DFT results

1. Sc<sub>2</sub>Se<sub>2</sub>Te (R3m, rhombohedral): r2SCAN+rVV10 volume 25.8 Å³ per atom
2. ordered In<sub>0.75</sub>Ga<sub>0.25</sub>Se<sub>0.5</sub>S<sub>0.5</sub> (Cm, monoclinic), under 3 GPa pressure: LDA volume 21.2 Å³ per atom
3. alpha-As<sub>2</sub>Te<sub>3</sub> (C2/m, monoclinic), biaxially strained by +2% in the (001) plane: r2SCAN+D4+SOC volume 30.2 Å³ per atom [observed: unstrained As2Te3 (C2/m): volume = 28.47 Å³/atom (diffraction)]
4. IrPd3 (Pm-3m): r²SCAN volume 14.6 Å³ per atom
5. BaSrSnS4 (Ama2): HSE06 volume 29.1 Å³ per atom
6. VSn3S5Se3 (Pm): r2SCAN+rVV10 volume 23.2 Å³ per atom
7. K2NiF4-type Ba<sub>2</sub>SnO<sub>4</sub>, +4.5% [100] uniaxial strain: rigid-ion Morse (force field) volume 16.8 Å³ per atom [observed: unstrained Ba2SnO4 (I4/mmm): volume = 16.17 Å³/atom (diffraction)]
8. Mg<sub>2</sub>SnZn<sub>2</sub>Te<sub>5</sub> (Imm2, orthorhombic): LDA volume 32.4 Å³ per atom
9. BiNbO<sub>4</sub> (Cmc2<sub>1</sub>, orthorhombic), +2.25% [010] uniaxial strain: rVV10 volume 14.4 Å³ per atom [observed: unstrained BiNbO4 (P-1): volume = 13.55 Å³/atom (diffraction)]
10. Sc<sub>3</sub>Ir<sub>2</sub>Cu (Cmmm, orthorhombic): MACE-MPA-0 (machine-learned potential) volume 16.9 Å³ per atom
11. Mn2FeZn (P4/mmm): PET-OMat-S (machine-learned potential) (remark: doubtful: it relaxed to a cell whose proportions differ from the given one's by over 8%) volume 12.5 Å³ per atom
12. GeC (P4<sub>2</sub>/mnm, tetragonal): PBEsol volume 12.5 Å³ per atom